Simulation summary

Compound & Symmetry & Case & Theory & Remark & Result & expt. \\
\hline
Ni & - & - & DFT-PBE & - & volume 10.9 Å³/atom & volume = 10.94 Å³/atom (diffraction) \\
Ga$_{2}$PN & R3m & - & DFT-PBEsol & - & calculated band gap 0.00 eV & - \\
spinel CdAl$_{2}$Se$_{4}$ & - & in the CdCr$_{2}$Se$_{4}$ lattice & DFT-r2SCAN & - & Poisson's ratio (Hill average) 0.330; longitudinal speed of sound in a polycrystal 4.772 km/s; transverse speed of sound in a polycrystal 2.403 km/s; elastic Debye temperature 283.8 K & - \\
MnNi$_{2}$Ge & Fm-3m & in the MnNi$_{2}$Sb lattice & DFT-PBEsol & - & bulk modulus 93 GPa & - \\
rock salt ZrN & - & - & vdW-DF-cx & - & bulk modulus 272 GPa & bulk modulus = 249 GPa (cubic rocksalt) \\
ZrMoSi4 & P2 & +0.8% uniaxial strain along [001] & DFT-PBEsol & - & density of states within about 0.4 eV of the Fermi level 0.316 states/eV per atom & - \\
NbRuB & P-62m & - & DFT-PBE & - & formation energy -0.53 eV/atom & - \\
rutile RhO$_{2}$ & - & +0.75% [110] uniaxial strain & DFT-r2SCAN & - & density of states within about 0.2 eV of the Fermi level 0.599 states/eV per atom & - \\
SrAg4PbO4 & C2 & +3% biaxial strain in the (010) plane, other dimensions held & DFT-HSE06 & - & calculated band gap 2.98 eV & - \\
Y$_{4}$Sb$_{2}$Te$_{3}$ & P-43m & under 8 GPa pressure & DFT-PBE & - & volume 33.8 Å³/atom & - \\
CsCl & Pm-3m & -3% (110) biaxial strain & MS2 & - & lowest optical phonon at the zone centre (negative if imaginary) 85.60 cm⁻¹ & - \\
ZrSnSe$_{4}$ & - & 2D form, uniaxial ΔL/L$_{0}$ = +0.5% along the in-plane direction orthogonal to a shortest lattice vector & DFT-PBEsol & - & lattice constant a 3.704 Å; lattice constant b 6.732 Å; mean distance to the nearest neighbour 2.685 Å; height between the outermost atoms 3.193 Å; shortest distance from Zr to its first shell of neighbours 2.674 Å; longest distance from Zr to its first shell of neighbours 2.718 Å & - \\
zinc-blende GaSb & F-43m & -0.75% uniaxial strain along [110] & DFT-PBE & - & volume 29.9 Å³/atom & - \\
Ga$_{3}$Al$_{3}$AsP$_{5}$ & P1 & under 2 GPa pressure & PBE+D3+SOC & - & electron effective mass 0.41 m_e & - \\
La$_{2}$FeNiGa$_{4}$ & Amm2 & - & PET-OMat-S (machine-learned potential) & - & formation energy -0.51 eV/atom & - \\
Fe6Co & C2/m & -1% uniaxial strain along [001] & PET-OMat-S (machine-learned potential) & - & volume 11.4 Å³/atom & - \\
VMo$_{2}$Si$_{6}$ & Fmmm & (100) in-plane biaxial strain of +3%, no out-of-plane cell relaxation & MACE-MPA-0 (machine-learned potential) & - & energy relative to the unstrained cell 40.88 meV/atom; mean in-plane stress, positive in tension 15.12 GPa & - \\
orthorhombic tridymite (SiO$_{2}$) & C222$_{1}$ & (100) in-plane biaxial strain of -2.4%, no out-of-plane cell relaxation & non-SCC DFTB (tight binding) & - & energy relative to the unstrained cell 5.149 meV/atom; mean in-plane stress, positive in tension -2.520 GPa & - \\
CoAuPb$_{4}$ & I422 & - & MACE-MPA-0 (machine-learned potential) & - & lowest optical phonon at the zone centre (negative if imaginary) 12.55 cm⁻¹ & - \\
Bi$_{2}$Te$_{3}$ & - & 2D form & HSE06@PBE & - & calculated smallest direct gap 1.753 eV & - \\
LaBiAl$_{2}$O$_{6}$ & P4/nbm & - & MACE-MPA-0 (machine-learned potential) & - & formation energy -2.82 eV/atom & - \\
Sc$_{2}$LuAlO$_{6}$ & P-6m2 & +3% [0001] uniaxial strain & DFT-HSE06 & - & calculated smallest direct gap 5.190 eV & - \\
Eu$_{2}$Cd$_{2}$SiP & Pmmn & - & PBE+U & - & volume 25.2 Å³/atom & - \\
FeI$_{3}$O$_{9}$ & P6$_{3}$ & - & DFT (LDA) & not the ground state; doubtful: it relaxed to a cell whose proportions differ from the given one's by over 8% & volume 13.5 Å³/atom & - \\
ordered In$_{0.5}$Al$_{0.25}$Ga$_{0.25}$P$_{0.75}$As$_{0.25}$ & Pmm2 & under 2 GPa pressure & DFT-PBE & - & volume 23.5 Å³/atom & - \\
ordered MgS$_{0.5}$Te$_{0.5}$ & P-4m2 & - & PET-OMat-S (machine-learned potential) & without LO-TO splitting & highest zone-center phonon 292 cm-1 & - \\
Cs$_{2}$AuInI$_{6}$ & P4/mmm & - & DFT-r2SCAN & - & density of states within about 0.2 eV of the Fermi level 0.103 states/eV per atom & - \\
KAlZr$_{2}$O$_{6}$ & Amm2 & - & DFT-r2SCAN & - & calculated smallest direct gap 3.973 eV & - \\
ScGa2AlO6 & P4/mmm & at 6 GPa & DFT-PBEsol & - & lattice constant a 3.771 Å; lattice constant c 7.665 Å; density 4.683 g/cm³; mean distance to the nearest neighbour 1.969 Å; shortest distance from Sc to its first shell of neighbours 1.885 Å; longest distance from Sc to its first shell of neighbours 2.050 Å & - \\
HfW$_{2}$VN$_{2}$ & P4mm & under 8 GPa pressure & DFT-r2SCAN & - & calculated band gap 0.00 eV & - \\
ordered NbAs$_{0.5}$P$_{0.5}$ & Imm2 & +2% (001) biaxial strain & RPBE & - & energy relative to the unstrained cell 12.92 meV/atom; mean in-plane stress, positive in tension 5.923 GPa & - \\
FeB$_{2}$ & Pnma & +2% (010) biaxial strain & DFT-r2SCAN & - & longest distance from B to its first shell of neighbours 2.262 Å; strain normal to the (010) plane -0.791 % & - \\